{"formula": "Ba-Rh-Au compound Ba6RhAu2", "sg": "Pnnm", "xc": "DFT-r2SCAN", "atomic volume [Å^3/atom]": 46.8}
{"formula": "La2Mg3Sn2", "sg": "C2/m", "xc": "DFT-r2SCAN", "atomic volume [Å^3/atom]": 27.6}
{"formula": "CsCl-type CoSi", "sg": "Pm-3m", "xc": "DFT-r2SCAN", "atomic volume [Å^3/atom]": 10.6}
{"formula": "Ag-Zn-In compound Ag12Zn3In", "sg": "P4/mmm", "xc": "DFT-r2SCAN", "atomic volume [Å^3/atom]": 16.9}
{"formula": "thallium calcium bromide Tl2CaBr8", "sg": "C2/m", "xc": "r2SCAN+rVV10", "atomic volume [Å^3/atom]": 34.4}
{"formula": "Rh-Pt-Sn compound RhPt5Sn2", "sg": "Pbam", "xc": "DFT-r2SCAN", "atomic volume [Å^3/atom]": 16.1}
{"formula": "Y-Pt-Au compound Y5PtAu4", "sg": "P4/mmm", "xc": "DFT-r2SCAN", "atomic volume [Å^3/atom]": 22.6}
{"formula": "Nb-V-Mo compound Nb2VMo5", "sg": "I4/mmm", "xc": "DFT-r2SCAN", "atomic volume [Å^3/atom]": 15.8}
{"formula": "Ti-Nb-Mo compound TiNbMo2", "sg": "P4/mmm", "xc": "DFT-r2SCAN", "atomic volume [Å^3/atom]": 16.2}
{"formula": "K3(B12H12)I", "sg": "R-3m", "xc": "DFT-r2SCAN", "atomic volume [Å^3/atom]": 12.0, "lab value": "volume 12.19 Å³/atom (diffraction)"}
{"formula": "Sr-Ag-Al compound Sr4Ag3Al", "sg": "Pmm2", "xc": "DFT-r2SCAN", "atomic volume [Å^3/atom]": 32.2}
{"formula": "Y-In compound Y5In6", "sg": "Immm", "xc": "DFT-r2SCAN", "atomic volume [Å^3/atom]": 27.5}
{"formula": "MgNb5O8", "sg": "P4/m", "xc": "DFT-r2SCAN", "atomic volume [Å^3/atom]": 12.3}
{"formula": "Ag-In-Ga compound AgIn2Ga", "sg": "Amm2", "xc": "DFT-r2SCAN", "atomic volume [Å^3/atom]": 22.0}
{"formula": "Ca-La-Pt compound CaLa3Pt8", "sg": "R3m", "xc": "DFT-r2SCAN", "atomic volume [Å^3/atom]": 19.6}
{"formula": "Sr2CoSnO6", "sg": "P4/mmm", "xc": "r2SCAN+U", "atomic volume [Å^3/atom]": 12.4}
{"formula": "Ir(SH)S", "sg": "P2_1/m", "xc": "r2SCAN+rVV10", "atomic volume [Å^3/atom]": 16.4}
{"formula": "Cs2AuPS4", "sg": "Pbcm", "xc": "r2SCAN+rVV10", "atomic volume [Å^3/atom]": 30.2}
{"formula": "Sc4Co2PdZn", "sg": "R-3m", "xc": "DFT-r2SCAN", "atomic volume [Å^3/atom]": 17.0}
{"formula": "Fe-Al compound Fe5Al4", "sg": "I4/mmm", "xc": "DFT-r2SCAN", "atomic volume [Å^3/atom]": 12.9}
{"formula": "Y6Ag2Al", "sg": "Immm", "xc": "DFT-r2SCAN", "atomic volume [Å^3/atom]": 27.6}
{"formula": "La4Ir2I3", "sg": "P-3m1", "xc": "r2SCAN+rVV10", "atomic volume [Å^3/atom]": 33.1}
{"formula": "Ca-Rh-Sn compound CaRhSn", "sg": "P4/nmm", "xc": "DFT-r2SCAN", "atomic volume [Å^3/atom]": 23.2}
{"formula": "Ni2FeSbO6", "sg": "R3", "xc": "r2SCAN+U", "atomic volume [Å^3/atom]": 10.5}